Simulation summary

| formula | symmetry | system | measured | theory | remark | result |
|---|---|---|---|---|---|---|
| orthorhombic Mn2O3 | Pbca | - | volume 10.44 Å³/atom (diffraction) | revTPSS | - | atomic volume 10.5 A^3/atom |
| Cs2ZnGe3Se8 | P212121 | - | volume 30.14 Å³/atom (293 K, diffraction) | revPBE | it relaxed far from the starting structure | atomic volume 38.2 A^3/atom |
| β-NaFeO2-type LiGaSe2 | - | - | band gap 3.3 eV (powder, diffuse reflectance) | optB88-vdW | - | calculated min. direct gap 1.96 eV |
| tetragonal Pb2MnO4 | P-421c | - | - | PBE+U | - | calculated min. direct gap 0.96 eV |
| carlinite (Tl2S) | - | - | Tl2S (R-3): formation enthalpy -22.7 kcal/mol (298 K) | HSE06, corrected for spin-orbit coupling | - | ΔE_f -0.30 eV atom⁻¹ |
| orthorhombic CsBi3Se5 | Pnma | on the r2SCAN+rVV10 structure | - | mBJ | - | calculated min. direct gap 1.56 eV |
| matlockite-type BaClF | P4/nmm | - | bulk modulus 44 GPa (single crystal, 298 K, ultrasonic pulse echo and Brillouin scattering) | r²SCAN | - | bulk modulus B_0 47 GPa |
| hexagonal WB4 | P63/mmc | - | - | LAK | - | elastic modulus C33 1012 GPa; elastic modulus C44 156 GPa; elastic modulus C66 240 GPa |
| orthorhombic GdScS3 | Pnma | - | a = 7.036, b = 9.457, c = 6.383 Å (diffraction, on the paper's own axes) | PBE0 | - | unit-cell parameter a 7.040 Å; b lattice parameter 9.520 Å; c lattice constant 6.421 Å |
| alpha-GaF3 | - | - | band gap 9.8 eV | PBE0 | - | calculated min. direct gap 8.29 eV |
| zircon-type LuPO4 | I41/amd | - | C33 382 GPa (Brillouin scattering), C44 84.6 GPa (Brillouin scattering), C66 21.7 GPa (Brillouin scattering) | vdW-DF-cx | - | elastic modulus C33 379 GPa; elastic modulus C44 82.6 GPa; elastic modulus C66 22.2 GPa |
| zinc blende BeSe | F-43m | - | a = 5.139 Å (sphalerite, 298 K) | r2SCANh | - | unit-cell parameter a 5.158 Å |
| perovskite TbScO3 | - | - | a = 5.73, b = 7.916, c = 5.464 Å (orthorhombic perovskite, Pnma setting, powder X-ray diffraction, on the paper's own axes) | HSE06+D3 | - | unit-cell parameter a 5.679 Å; b lattice parameter 7.826 Å; c lattice constant 5.388 Å |
| 1T-ZrSe2 | P-3m1 | - | smallest direct gap 1.61 eV | HSEsol | - | calculated min. direct gap 1.78 eV |
| Nb5Ga3 | I4/mcm | - | volume 16.78 Å³/atom (diffraction) | rev-vdW-DF2 | - | atomic volume 16.8 A^3/atom |
| orthorhombic LiClO4 | Pnma | - | volume 12.05 Å³/atom (diffraction) | r2SCAN+rVV10 | - | atomic volume 11.4 A^3/atom |